Simulation summary

1. MgAgPt3Si (space group R3m): PET-OMAD-S (machine-learned potential) volume 16 Å³/atom
2. ZnCoO2 (space group Pmmm): PET-OMat-S (machine-learned potential) (remark: doubtful) shear modulus (Hill average) 62.63 GPa, Young's modulus (Hill average) 166.6 GPa, highest zone-centre vibration of the computed cell 490.0 cm⁻¹, Poisson's ratio (Hill average) 0.330, longitudinal speed of sound in a polycrystal 6.181 km/s, transverse speed of sound in a polycrystal 3.117 km/s
3. TlRhS2 (space group R3m): r²SCAN bulk modulus 72 GPa
4. Mg3ZnO4 (space group Cmmm): HSE06 mean electron effective mass 0.32 m_e
5. Bi2TeO6 (space group Cmce), ε = +2% along [010], all other strain components zero: HSE06 computed band gap 2.8 eV
6. TaNbRu3Co3 (space group P-4m2): rVV10 density of states within about 0.2 eV of the Fermi level 1.114 states/eV per atom
7. Pt9AuSn2 (space group P4/mmm): HSE06 volume 16 Å³/atom
8. Mg2Cd3ZnO6 (space group P2/m): SevenNet-l3i5 (machine-learned potential) formation energy -1.5 eV/atom
9. TiGeO4 (space group I-4), biaxially strained by +1.5% in the (001) plane: r²SCAN mean electron effective mass 2.23 m_e
10. CsRb3Cd4O2Te4 (space group P1): HSE06 (remark: doubtful: it includes the strain energy of another functional's geometry) formation energy -1.0 eV/atom
11. FeAl (iron monoaluminide) (space group Pm-3m), biaxially strained by +0.8% in the (111) plane: r2SCAN+SOC (remark: doubtful: the run may have ended in a false, metastable or unconverged electronic or spin state) density of states within about 0.2 eV of the Fermi level 1.201 states/eV per atom, largest spin moment on one atom 1.896 μB, largest orbital moment on one atom, in size 0.072 μB; vs expt.: unstrained FeAl (Pm-3m): ordered moment = 0 μB (for Fe)
12. Ge3SnS2Se2 (space group Pmm2): GGA-PBEsol (remark: doubtful: it relaxed to a cell whose proportions differ from the given one's by over 8%) volume 22 Å³/atom
13. Fe2TeSeS2 (space group Pm), at 4 GPa: WC density of states within about 0.2 eV of the Fermi level 0.182 states/eV per atom
14. Ba5Si (space group P4/mmm): PET-OMat-S (machine-learned potential) lowest optical phonon at the zone centre (negative if imaginary) 26.93 cm⁻¹
15. Zn3Se2Te (space group P31m): r²SCAN density 5.413 g/cm³, mean distance to the nearest neighbour 2.483 Å, lattice constant a 7.110 Å, lattice constant c 6.750 Å, mean distance from the Zn site to its 4 nearest neighbours 2.522 Å
16. ErRu2GaC (space group Cmcm): r²SCAN density of states within about 0.2 eV of the Fermi level 1.086 states/eV per atom, spin polarisation near the Fermi level -31.64 %, largest spin moment on one atom 2.862 μB